Q: What does vdW-DF3-opt2 give for spinel FeCr2S4?
A: The lattice parameter a is 9.802 Å.
As measured, it has a = 9.966 Å (daubreeite, spinel type, 298 K, X-ray diffraction).

Task: estimate the r²SCAN-L result for wurtz-stannite Cu2CdSiS4.
Answer: cell volume per atom 19.2 Å³ per atom
As measured, it has a volume of 19.24 Å³/atom (diffraction).